First-principles data

Calculations on CuAuCl4 (C2/c) with r²SCAN+D4 yield a calculated smallest direct gap of 0.28 eV.

Calculations on InGeTe3 (P-31m, no. 162) with DFT-HSE06 yield a calculated smallest direct gap of 1.30 eV.

With r²SCAN+D4, we obtain for BiCdO2I (Cmcm, no. 63) a calculated smallest direct gap of 2.21 eV. When BiCdO2I (alloy, I4/mmm) is measured, the band gap is 2.52 eV (nanostructure, optical absorption edge).

Calculations on Na2Sn2S3 (C2/m, no. 12) with HSE06+D3 yield a calculated smallest direct gap of 1.83 eV, a calculated band gap including spin-orbit coupling of 1.47 eV, a D_calc of 3.70 g cm⁻³ and an E_hull (compound itself excluded from the hull) of 86 meV per atom.

Calculations on KSeCN (P21/c, no. 14) with DFT-HSE06 yield a calculated smallest direct gap of 4.95 eV.

Calculations on Li2HgSnTe4 (I-4, no. 82) with DFT-HSE06 yield a calculated smallest direct gap of 1.78 eV.

Calculations on TlBiS2 (R-3m, no. 166) with DFT-HSE06 yield a calculated smallest direct gap of 0.83 eV and a calculated band gap including spin-orbit coupling of 0.26 eV. Measurements on TlBiS2 (R-3m) find a band gap of 0.4 eV.

With DFT-HSE06, we obtain for LuTiO3Cl (C2/m, no. 12) a calculated smallest direct gap of 4.83 eV.

With DFT-HSE06, we obtain for KNaV2O6 (R-3, no. 148) a calculated smallest direct gap of 4.09 eV.

With DFT-HSE06, we obtain for ZnSnF6 (R-3) a calculated smallest direct gap of 6.36 eV.

With DFT-HSE06, we obtain for hollandite TiO2 a calculated smallest direct gap of 4.25 eV. In the lab, TiO2 (anatase, I41/amd) shows a smallest direct gap of 3.98 eV (experiment quoted from earlier work).

With DFT-HSE06, we obtain for NaBeP (C2/m, no. 12) a calculated smallest direct gap of 2.50 eV, a D_calc of 1.87 g cm⁻³ and an E_hull (compound itself excluded from the hull) of 107 meV per atom.

Calculations on Ba2Ti2SiO8 (Pc, no. 7) with PBE0 yield a calculated smallest direct gap of 6.37 eV and a D_calc of 4.27 g cm⁻³.

With DFT-HSE06, we obtain for Dion–Jacobson RbSr2Ta3O10 a calculated smallest direct gap of 3.99 eV, a D_calc of 6.76 g cm⁻³ and an E_hull (compound itself excluded from the hull) of 5 meV per atom.

Calculations on PtZrSe4 (R-3m, no. 166) with DFT-HSE06 yield a calculated smallest direct gap of 1.56 eV.

Calculations on Ba2TeO5 (P4/mmm, no. 123) with DFT-HSE06 yield a calculated smallest direct gap of 3.88 eV, a D_calc of 5.64 g cm⁻³ and an E_hull (compound itself excluded from the hull) of 15 meV per atom.